- triclinic Zn6S2TeSe3 in P1, No. 1, +0.75% uniaxial strain parallel to [001]: mBEEF calculated direct gap Eg,dir 2.058 eV
- rhombohedral ZnBeMg2S4 in R3m, No. 160: HSE calculated direct gap Eg,dir 4.066 eV
- rhombohedral GaIn3S3Se3 in R3, No. 146, biaxial ε∥ = -1%, (0001) plane: HSE calculated direct gap Eg,dir 0.425 eV, strain energy Es 2.257 meV atom⁻¹, half-trace of the in-plane stress tensor (compression negative) -1.597 GPa
- ilmenite-type MgGeO3 in R-3, -3% uniaxial strain along [0001]: LDA (VWN) calculated direct gap Eg,dir 4.052 eV [measured: unstrained MgGeO3 (Pbca): optical gap = 5.68 eV (polycrystal, 295 K, diffuse reflectance)]
- 3R-MoS2 in R3m: HSE06+D3(BJ) calculated direct gap Eg,dir 2.202 eV
- trigonal Al2Ga3BP6 in P3m1, No. 156: GGA-PBEsol calculated direct gap Eg,dir 0.754 eV
- triclinic Cu2TlCsBr3Cl in P1, No. 1, biaxial ε∥ = +2.4%, (001) plane: DD-RSH-CAM+SOC calculated direct gap Eg,dir 5.219 eV
- trigonal AlGa2Sb3 in P3m1, No. 156: AK13 calculated direct gap Eg,dir 0.767 eV
- trigonal Sn2ZrS3Se3 in P3m1, No. 156: sX-LDA calculated direct gap Eg,dir 1.661 eV
- monoclinic In2TeS4 in C2/m, No. 12, biaxial ε∥ = -0.75%, (001) plane: RS-DDH calculated direct gap Eg,dir 2.117 eV
- cubic PtNa2 in Fm-3m, No. 225: WC calculated direct gap Eg,dir 0.661 eV
- tetragonal Cu2MgGeSe4 in I-42m, No. 121, uniaxial ε_[001] = +3%, ε⊥ = 0: GW (G0W0@HSE06) calculated direct gap Eg,dir 1.133 eV
- scheelite-type WBaO4, (001) plane strained biaxially by +3%, remaining dimensions unchanged: DD-r²SCANH calculated direct gap Eg,dir 8.018 eV
- orthorhombic In2NaI3 in Immm, No. 71, biaxial ε∥ = -1.5%, (010) plane: LDA (VWN) calculated direct gap Eg,dir 1.810 eV
- tetragonal ordered PbSe0.5Te0.5 in P4/nmm, No. 129: HISS calculated direct gap Eg,dir 0.886 eV [measured: PbSe0.5Te0.5 (alloy, Fm-3m): band gap = 0.3 eV (300 K, optical gap)]
- tetragonal Cs2PoBrCl5 in I4mm, No. 107, biaxial ε∥ = +1%, (100) plane: HSE calculated direct gap Eg,dir 4.158 eV
- orthorhombic Ti2MgO5 in Pmmn, No. 59: r²SCAN calculated direct gap Eg,dir 3.614 eV [measured: Ti2MgO5 (Cmcm): band gap = 3.6 eV (298 K)]
- rhombohedral RhAcH6 in R-3m, No. 166, biaxial ε∥ = -3%, (0001) plane: HSE calculated direct gap Eg,dir 3.268 eV, strain energy Es 8.655 meV atom⁻¹, half-trace of the in-plane stress tensor (compression negative) -4.767 GPa
- tetragonal Mg4CdS4Se in I-4m2, No. 119: MS2 calculated direct gap Eg,dir 3.095 eV
- monoclinic MgSr5O6 in C2/m, No. 12, biaxial ε∥ = +1%, (100) plane: HSE calculated direct gap Eg,dir 4.941 eV
- LaFClI in R3m: PBEsol+D3(BJ) calculated direct gap Eg,dir 2.963 eV
- rhombohedral Ga2Mg3O6 in R3m, No. 160: r²SCANh calculated direct gap Eg,dir 4.199 eV
- monoclinic Ti3Se2S4 in C2/m, No. 12: HISS (remark: doubtful) calculated direct gap Eg,dir 1.293 eV
- orthorhombic SnZrO4 in Cmmm, No. 65: HSE calculated direct gap Eg,dir 3.885 eV